SiSe2 [I-42d], on the lattice of SiS2
functional: HSE06+D3(BJ)
calculated bandgap energy: 2.66 eV
observed: unstrained SiSe2 (phase not stated): band gap 2.4 eV

cubic BaZrO3 [Pm-3m], +2% biaxial strain in the (111) plane, other dimensions held
functional: HSE06@PBE
calculated bandgap energy: 4.76 eV
observed: unstrained BaZrO3 (perovskite, Pm-3m): band gap 5.0 eV (powder, optical spectroscopy)

zinc-blende ZnTe, +2.4% biaxial strain in the (001) plane, other dimensions held
functional: PBE0
calculated bandgap energy: 2.22 eV
observed: unstrained ZnTe (zincblende, F-43m): band gap 2.28 eV (300 K)

4H-SiC [P63mc], +3% biaxial strain in the (0001) plane
functional: DFT-r2SCAN
calculated bandgap energy: 2.38 eV
observed: unstrained SiC (4H, P63mc): band gap 3.26 eV (indirect)

vacancy-ordered double perovskite Cs2SnI6
functional: HSE06@PBE
calculated bandgap energy: 0.96 eV

BaSrHfTiO6 [Pmmm], -3% uniaxial strain along [001]
functional: GW (G0W0@PBE)
calculated bandgap energy: 3.88 eV

orthorhombic Nb2O5 [#59]
functional: DFT-PBE
calculated bandgap energy: 2.19 eV
observed: Nb2O5 (phase not stated): band gap 3.4 eV (approximate)

tetragonal RbLiMgF4 [#123], at 4 GPa
functional: GW (G0W0@PBE)
calculated bandgap energy: 9.63 eV

CuInC2O6 [R-3], at 1.5 GPa
functional: DFT-r2SCAN
calculated bandgap energy: 0.67 eV

monoclinic V3ZrSe6Te2 [#6]
functional: DFT (LDA)
calculated bandgap energy: 0.00 eV

tetragonal GeSc2S2Te2 [#119], on the lattice of GeAs2S2Te2
functional: DFT-r2SCAN
calculated bandgap energy: 0.39 eV

hexagonal ordered ScIn0.5Al0.5O3 [#187]
functional: DFT-HSE06
calculated bandgap energy: 4.06 eV

tetragonal CdSnO2 [#99]
functional: rev-vdW-DF2
calculated bandgap energy: 0.60 eV

WReS4 [Cm]
functional: DFT-r2SCAN
calculated bandgap energy: 0.00 eV

tetragonal Pb2SbI [#123]
functional: LAK
calculated bandgap energy: 0.00 eV

InGaAl2O6 [R3]
functional: GW (G0W0@PBE)
calculated bandgap energy: 4.99 eV